Calculated properties

Task: estimate the LDA result for rhombohedral SnGeSe2 (space group No. 166) ((0001)-plane biaxial strain: -1.2%).
Answer: calculated energy gap 0.00 eV

Task: estimate the vdW-DF-cx result for rhombohedral aluminum indium gallium oxide AlIn2GaO6 (space group No. 146).
Answer: calculated energy gap 1.86 eV

Q: What does rSCAN give for rhombohedral dititanium nitride (space group No. 166)?
A: The calculated energy gap is 0.00 eV.

Task: estimate the LDA (VWN) result for monoclinic zirconium titanium molybdenum silicide Zr2TiMoSi8 (space group No. 3).
Answer: calculated energy gap 0.00 eV

Q: What does GGA-PBEsol give for a nanosheet of SnGeSb4S8?
A: The calculated energy gap is 0.41 eV.

Q: What does r²SCAN+D3(BJ) give for orthorhombic elemental selenium (space group No. 51)?
A: The calculated energy gap is 0.00 eV.
As measured, Se (P3121) has a band gap of 1.74 eV.

Q: What does GGA-PBEsol give for In4Al2N4AsP (space group Cm) (+3% uniaxial strain along [010])?
A: The calculated energy gap is 0.00 eV.

Task: estimate the HSE06@PBE result for sinoite (disilicon dinitride oxide) (+1% [001] uniaxial strain).
Answer: calculated energy gap 6.43 eV

Task: estimate the LDA result for trigonal Fe3AuZn2 intermetallic (space group No. 164).
Answer: calculated energy gap 0.00 eV

Q: What does rVV10 give for SnGe4SeTe4 (space group Cm) (-1% biaxial strain in the (100) plane)?
A: The calculated energy gap is 0.51 eV.

Task: estimate the HSE06@PBE result for orthorhombic lead strontium zirconium oxide PbSrZr2O6 (space group No. 38).
Answer: calculated energy gap 4.95 eV

Q: What does r²SCAN+D3(BJ) give for monoclinic zirconium tin selenide ZrSnSe4 (space group No. 12) (+1% [001] uniaxial strain)?
A: The calculated energy gap is 0.00 eV.

Task: estimate the LDA result for AuCu2AsS4 (space group P-42m).
Answer: calculated energy gap 0.00 eV

Task: estimate the r²SCAN result for orthorhombic LaSO (space group No. 64).
Answer: calculated energy gap 1.83 eV
In the lab, LaSO (Cmce) shows an optical gap of 2.56 eV (the onset of absorption within the sulphur pairs, at an unstated temperature, by diffuse reflectance, on a powder).

Q: What does revTPSS give for a nanosheet of HfTiS2Se2 (+0.8% equibiaxial in-plane strain)?
A: The calculated energy gap is 0.30 eV.

Q: What does LAK give for monoclinic PtNi3GeSi3 (space group No. 6) (+4.5% shear deformation between [010] and [100])?
A: The calculated energy gap is 0.00 eV.

Q: What does PBEsol+D3 give for rhombohedral RbZn2BO3H2 (space group No. 155)?
A: The calculated energy gap is 4.12 eV.

Task: estimate the HSE06@PBE result for trigonal lanthanum yttriate (space group No. 156) (external pressure of 20 GPa).
Answer: calculated energy gap 5.79 eV

Q: What does PBE0@PBE give for tetragonal strontium tin oxide (space group No. 127)?
A: The calculated energy gap is 3.53 eV.
Measurements on SrSnO3 (perovskite, Pnma) find an optical gap of 4.06 eV.

Task: estimate the AM05 result for orthorhombic MnFePtPd intermetallic (space group No. 65) (in the unit cell of MnFePtNi).
Answer: calculated energy gap 0.00 eV

Task: estimate the HSE06 result for trigonal Y2Ge2Te5 (space group No. 164).
Answer: calculated energy gap 1.29 eV

Task: estimate the LDA result for tetragonal barium zirconium hafnium oxide Ba3ZrHf2O9 (space group No. 123).
Answer: calculated energy gap 3.32 eV

Q: What does PBE+SOC give for a sheet of TiSTe?
A: The calculated energy gap is 0.00 eV.

Task: estimate the PBE+D3(BJ) result for Pt3SSe3Te2 (space group P3m1) (+1.5% biaxial strain in the (0001) plane, other dimensions held).
Answer: calculated energy gap 0.00 eV

Task: estimate the LDA result for kesterite Cu2ZnGeTe4 ((001)-plane biaxial strain: +1.6%).
Answer: calculated energy gap 0.00 eV

Q: What does HSEsol give for trigonal HfZrS2Se2 (space group No. 164) ((0001)-plane biaxial strain: -1%) (remark: doubtful: the step to a band edge, which was taken from another method's bands, may not hold here)?
A: The calculated energy gap is 0.45 eV.

Task: estimate the GGA-PBE result for zincblende zinc monosulfide (space group No. 216) (uniaxial [110] strain of -2.4%, laterally clamped).
Answer: calculated energy gap 2.01 eV
Experimentally, unstrained ZnS (zinc blende, F-43m) has a band gap of 3.68 eV (direct, bulk).

Task: estimate the HSE06 result for a sheet of HfTe2I2.
Answer: calculated energy gap 1.85 eV

Task: estimate the HSE06@PBE result for hexagonal K3ClBr2 (space group No. 187) (in the unit cell of Tl3ClBr2).
Answer: calculated energy gap 5.55 eV

Q: What does LDA give for tetragonal cadmium tin oxide CdSnO2 (space group No. 107) (in the unit cell of CuSnO2)?
A: The calculated energy gap is 0.81 eV.

Q: What does PBE0@PBE give for rocksalt rubidium bromide (space group No. 225) ((001)-plane biaxial strain: -1%)?
A: The calculated energy gap is 6.30 eV.
In the lab, unstrained RbBr (Fm-3m) shows a band gap of 7.7 eV (single crystal).

Task: estimate the WC result for orthorhombic yttrium scandium aluminum nitride YSc2AlN4 (space group No. 69).
Answer: calculated energy gap 0.26 eV